DFT results

Crystal; Symmetry; Case; Theory; Result; observed
chalcopyrite cadmium germanium diphosphide; -; +0.5% biaxial strain parallel to (001); DFT (r2SCAN); V/N 22.6 Å³ per atom; unstrained CdGeP2 (I-42d): volume = 22.15 Å³/atom (diffraction)
tetragonal BaAlGaTe₄; #111; -; DFT-PBEsol; formation energy -0.82 eV atom⁻¹; -
tetragonal Ta₃Sn; #123; -; DFT-PBEsol; "D(E) averaged from about 0.2 eV below to about 0.2 eV above E_F 0.812 states/eV per atom; average Fermi velocity 3.167 10⁵ m/s; polarization-averaged intraband plasma energy 3.900 eV; free-carrier plasma energy in the ab plane 3.492 eV; c-axis Drude plasma frequency 4.609 eV; (ρλ)_avg over directions 11.71 10⁻¹⁶ Ω m²"; -
Zn3STe2; Cmc21; -; DFT-PBEsol; "hole effective mass (harmonic mean over directions) 0.312 m₀; Hill shear modulus 26.79 GPa; Young's modulus (Voigt–Reuss–Hill average) 69.62 GPa; ν_H 0.299; polycrystalline longitudinal elastic wave velocity v_l 4.153 km/s"; -
Ru2AuAl3; Cmmm; -; SevenNet-l3i5 (machine-learned potential); lowest zone-center optical phonon frequency (negative if imaginary) 73.58 cm^-1; -
orthorhombic LiAlH₂; #63; -; LAK; calculated E_gap 0.50 eV; -
Cs2GeCl4Br2; I4/mmm; -; DFT-PBEsol; static dielectric constant 6.2; -
MgZnY4O8; F-43m; -; r2SCAN+D3(BJ); "hole effective mass (harmonic mean over directions) 1.272 m₀; ω_max(Γ) of the simulation cell 563.6 cm^-1; E_mix (ref. ZnY₂O₄ and MgY₂O₄, both Fd3̄m) -0.755 meV/atom"; -